Calculated properties

crystal & symmetry & case & experiment & method & remark & result \\
\hline
Ba2S4Si & P21/m & - & - & r2SCAN meta-GGA & - & mean nearest-neighbour distance of S 2.126 Å \\
PRbZn & P63/mmc & - & - & DFT (PBEsol) & - & min. optical phonon freq. at Γ (imag. as negative) 55.14 cm-1 \\
InLaTe2 & R3m & uniaxial strain ∥ [11-20]: +2%, transverse dimensions constant & - & r2SCAN meta-GGA & - & εs 30.0 \\
ε-Fe2N-type CV2 & - & - & CV2 (Pbcn): volume = 10.99 Å³/atom (diffraction) & r2SCAN meta-GGA & - & V/N 10.8 Å3/atom \\
CuHfInPd & F-43m & biaxially strained by +3% in the (110) plane & - & r2SCAN meta-GGA & - & V/N 17.4 Å3/atom \\
LaNiP & I41md & - & - & r2SCAN meta-GGA & - & ρ_calc 6.633 g cm⁻³; average nearest-neighbor distance 2.553 Å; a-axis lattice constant 4.064 Å; c-axis lattice parameter 13.86 Å; mean distance between the phosphorus site and the 3 closest atoms 2.328 Å \\
Ir2Si3 & P63/mmc & - & - & OFR2 & - & E_form -0.54 eV/atom \\
Ag2GeS2Se2Zn & C2 & - & - & PET-OMAD-S (machine-learned potential) & - & bulk modulus B 61 GPa \\
AlS & Pnnm & - & - & HSE06 hybrid DFT & - & calculated band-gap energy 2.68 eV \\
MgSn2Y & I4/mmm & - & - & optB88-vdW & doubtful: it includes the strain energy of another functional's geometry & E_form -0.36 eV/atom \\
Mo2PtRh & P4/mmm & - & - & vdW-DF2 & - & V/N 16.3 Å3/atom \\
N4Sc2SnZn & I-4 & - & - & MACE-MPA-0+D3(BJ) (machine-learned potential) & - & C44 53.31 GPa; Hill-averaged Poisson ratio 0.366; polycrystalline P-wave velocity 6.025 km s⁻¹; polycrystalline transverse sound velocity 2.769 km s⁻¹; ΘD (elastic) 385.9 K \\